trigonal AsGa2In2P3 [P3m1, no. 156], neutral In-on-P antisite defect (site 5 of 6), calculated in a cell of 48 atoms; HSE06 hybrid DFT (remark: doubtful: the moment doesn't fit the electron count, so bands are partly filled on this k-mesh); calculated E_LUMO − E_HOMO: 0.000 eV; total magnetization of the cell: 1 μB; largest atomic spin magnetic moment: 0.169 μB
Pb2CdSSe2 [I4mm], neutral S-on-Cd antisite, 30-atom cell, from the pure elements; r2SCAN meta-GGA; ΔEf: 2.82 eV
HfAuIn [P-6m2]; r2SCAN+rVV10; calculated bandgap energy: 0.00 eV
tetragonal S2Ti [I4_1/amd, no. 141], Gd atom occupying a Ti lattice site, 1/8 substitution; PBEsol+SOC (remark: doubtful); total magnetization of the cell: 6.699 μB; largest atomic spin magnetic moment: 6.690 μB; maximum absolute m_orb over all atomic sites: 0.035 μB
tetragonal O8ScSi2Ta [I-4, no. 82], neutral Ta-on-Si antisite defect (site 1 of 2), calculated in a cell of 24 atoms; DFT (PBEsol); total magnetization of the cell: 1 μB; largest atomic spin magnetic moment: 0.231 μB
hexagonal Ru3Ta (0001) surface [P6_3/mmc, no. 194], t_film = 6.5 Å; r2SCAN meta-GGA; electronic density of states near the Fermi level (within about 0.2 eV): 1.096 states/eV per atom
Ag3PTe4 [Pmn21]; HSE06 hybrid DFT; E_f: -0.07 eV per atom
VSn2S6 [R-3], sheet, 1 layer; DFT-LDA; electronic density of states near the Fermi level (within about 0.2 eV): 0.336 states/eV per atom
monoclinic HfNbTe6Ti [Cm, no. 8]; HSE06+D3(BJ); E_f: -0.73 eV per atom
HgZn4SSe4 [F222]; DFT-LDA; atomic volume: 22.0 Å³ per atom
θ-Al2Cu [I4/mcm], neutral Al-on-Cu antisite, 24-atom cell; LAK; electronic density of states near the Fermi level (within about 0.4 eV): 0.296 states/eV per atom
cubic PtRhSi [F-43m, no. 216], neutral Si vacancy defect, 48-atom supercell, referenced to the pure elements; revTPSS (remark: doubtful: it includes the strain energy of another functional's geometry); ΔEf: 5.11 eV
cubic CuPd6Pt [Fm-3m, no. 225], neutral Cu vacancy defect, calculated in a cell of 32 atoms; r2SCAN meta-GGA; electronic density of states near the Fermi level (within about 0.4 eV): 1.322 states/eV per atom
HfZrC2 [P-3m1], neutral Zr vacancy (site 1 of 2), 36-atom cell; HISS; electronic density of states near the Fermi level (within about 0.4 eV): 0.224 states/eV per atom
HgAl2S4 [I-4], neutral S vacancy, 35-atom cell, from the pure elements; GAM (remark: doubtful: it includes the strain energy of another functional's geometry); ΔEf: 1.90 eV
tetragonal CuMg4Pt5 [P4/mmm, no. 123], neutral Mg vacancy defect (site 1 of 2), calculated in a cell of 40 atoms; r2SCAN meta-GGA; average outward movement of the atoms coordinating the defect site: -0.060 Å; maximum host-atom displacement: 0.171 Å
Y6AsSe5 [C2/m], (010) surface, 12.1 Å film; DFT (PBEsol); electronic density of states near the Fermi level (within about 0.2 eV): 0.462 states/eV per atom
HgF2 [Fm-3m], (110) surface, 21.5 Å film; r2SCAN+SOC (remark: doubtful: it includes the strain energy of another functional's geometry); specific surface energy: 0.52 J m⁻²
trigonal Na2O2Sr (11-20) surface [P-3m1, no. 164], t_film = 9.4 Å; DFT (PBEsol); specific surface energy: 0.88 J m⁻²
hexagonal NbNi2 [P6_3/mmc, no. 194], neutral Ni vacancy defect (site 2 of 2), calculated in a cell of 36 atoms; r2SCAN meta-GGA; average outward movement of the atoms coordinating the defect site: -0.104 Å; maximum host-atom displacement: 0.165 Å
tetragonal AgGa2PtSr [P4/nmm, no. 129]; r2SCAN+SOC (remark: doubtful: it includes the strain energy of another functional's geometry); E_f: -0.65 eV per atom
tetragonal Nb15ReRh16 [I4/mmm, no. 139]; r2SCAN meta-GGA; electronic density of states near the Fermi level (within about 0.4 eV): 0.755 states/eV per atom
m-LaNbO4, Fe atom occupying a Nb lattice site, 1/4 substitution; HSE06 hybrid DFT (remark: doubtful); calculated maximum gap around the Fermi energy: 2.275 eV; vs observed: undoped LaNbO4 (monoclinic fergusonite, C2/c): band gap = 4.35 eV (powder, UV-vis diffuse reflectance)
MoNiRu2, (100)-cut slab, thickness ≈ 8 Å, indexed as {11-20} in the underlying hexagonal cell, Cu substituted for the outermost Ni; HSEsol; work function φ: 4.42 eV
HfTiSnS6 [Cm], sheet, 3 layers; r2SCAN+D3(BJ) (remark: doubtful); IP: 6.75 eV
tetragonal Al3Mn4Zn [I4/mmm, no. 139]; MACE-MPA-0 (machine-learned potential); atomic volume: 13.4 Å³ per atom
InGa3Al4N8 [P1], neutral In interstitial, 32-atom cell; BLYP; total magnetization of the cell: 0.922 μB; largest atomic spin magnetic moment: 0.151 μB
orthorhombic CoTi [Cmcm, no. 63]; DFT (PBEsol); electronic density of states near the Fermi level (within about 0.2 eV): 0.562 states/eV per atom
orthorhombic S3Sr (100) surface [Aea2, no. 41], t_film = 16.9 Å; DFT (PBEsol); electron affinity χ: 3.48 eV
tetragonal CoGeMg [P4/nmm, no. 129]; DFT (PBEsol); E_f: -0.33 eV per atom
tetragonal AgRh2Se4 [I4_1/amd, no. 141], neutral native Rh interstitial, calculated in a cell of 28 atoms; r2SCAN+rVV10; electronic density of states near the Fermi level (within about 0.4 eV): 0.370 states/eV per atom
tetragonal AuSrZn3 (100) surface [I4mm, no. 107], t_film = 8.5 Å; HSE06 hybrid DFT; work function φ: 3.31 eV